DFT results

Crystal; Symmetry; System; Theory; Remark; Result; measured
rock-salt ZnO; Fm-3m; (110) surface, 15.1 Å film; r²SCAN; -; surface energy 1.8 J/m²; -
B31 rhodium germanide(100) slab; -; 5.7-Å-thick slab; optB88-vdW; doubtful; density of states within about 0.2 eV of the Fermi level 0.647 states/eV per atom; -
BiSbSe3; R3m; -; PBE+D3(BJ); -; "lattice constant a 4.087 Å; lattice constant c 28.36 Å"; -
RbMg₄LuSb₄; P2/m, no. 10; -; HSE06@PBE; -; calculated band gap 0.8 eV; -
SnGe₂Se₂Te(11-20) slab; P3m1, no. 156; 4.2-Å-thick slab; optB88-vdW; -; electron affinity 4.1 eV; -
La₃LuTe₁₂; -; atomically thin sheet; GGA-PBE; doubtful; density of states within about 0.4 eV of the Fermi level 0.274 states/eV per atom; -
ZnTiO3; Pna21; (010) surface, 10.2 Å film; HSE06; -; ionization energy 7.7 eV; -
CaGa₂Sb₂; R-3m, no. 166; neutral Ca-site vacancy (V_Ca), 35-atom supercell, elemental reference states; GGA-PBE; -; formation energy 2.3 eV; -
silicon carbide (SiC); Imm2, no. 44; neutral interstitial C (Cᵢ), 32-atom simulation cell, -3% equibiaxial strain parallel to (110); GGA-PBEsol; doubtful: the moment doesn't fit the electron count, so bands are partly filled on this k-mesh; "calculated widest gap near the Fermi level 0.536 eV; calculated gap between filled and empty levels 0.000 eV"; undoped SiC (4H polytype, P63mc): band gap 3.26 eV
yttrium orthoaluminate (YAlO₃); Pnma, no. 62; (100) facet, 5.3-Å-thick slab; PW91; doubtful: it includes the strain energy of another functional's geometry; surface energy 1.5 J/m²; -
Sn3Ge; Cc; -; GGA-PBEsol; -; "density of states within about 0.4 eV of the Fermi level 0.285 states/eV per atom; energy of mixing from Sn and Ge in the Ia-3 structure 9.408 meV/atom"; -
SnPb₃Se₄; Pm-3m, no. 221; -; GGA-PBEsol; -; "density 7.884 g/cm³; mean distance to the nearest neighbour 3.030 Å; lattice constant a 6.059 Å; mean distance from Pb to its 6 nearest neighbours 3.030 Å; mean distance from Sn to its 6 nearest neighbours 3.030 Å"; -
cuprite cuprous oxide(111) slab; -; 5.0-Å-thick slab; SevenNet-0 (machine-learned potential); -; surface energy 0.7 J/m²; -
Ga₅N₂Sb₃; C2, no. 5; -; GGA-PBEsol; -; formation energy -0.1 eV per atom; -
TiCuAl2; Pmn21; (100) surface, 8.2 Å film; LDA; -; surface energy 1.9 J/m²; -
TaSnSe₄; P2/m, no. 10; atomically thin sheet, 1-layer slab; LDA; -; work function 5.6 eV; -
Pd2Te2SeS; P3m1; N substituting for Se (site 2 of 2), 1 in 6; r2SCAN+rVV10; -; substitution energy 3.8 eV; -
Hf₃C₂N; I4/mmm, no. 139; -; MACE-MPA-0 (machine-learned potential); -; elastic constant C44 194.2 GPa; -
β-antimony tetroxide(110) slab; -; 7.9-Å-thick slab; PBEsol+D3(BJ); -; work function 6.3 eV; -
SiGe(110) slab; C2/c, no. 15; 9.9-Å-thick slab passivated with hydrogen; r²SCAN; -; ionization energy 4.9 eV; -
Sc₉B₃In₂Sn; P-3m1, no. 164; -; r²SCAN; -; formation energy -0.6 eV per atom; -
SnSiGe₈C₂; Cm, no. 8; -; AM05; -; density of states within about 0.4 eV of the Fermi level 0.091 states/eV per atom; -
CoSi2; R-3m; under -2.25% of biaxial strain in the (111) plane; LDA; -; density of states within about 0.4 eV of the Fermi level 0.341 states/eV per atom; -
ScTe₂Sb₃Se(11-20) slab; R3m, no. 160; 10.4-Å-thick slab; r2SCAN+D3(BJ)-ATM; -; density of states within about 0.2 eV of the Fermi level 0.260 states/eV per atom; -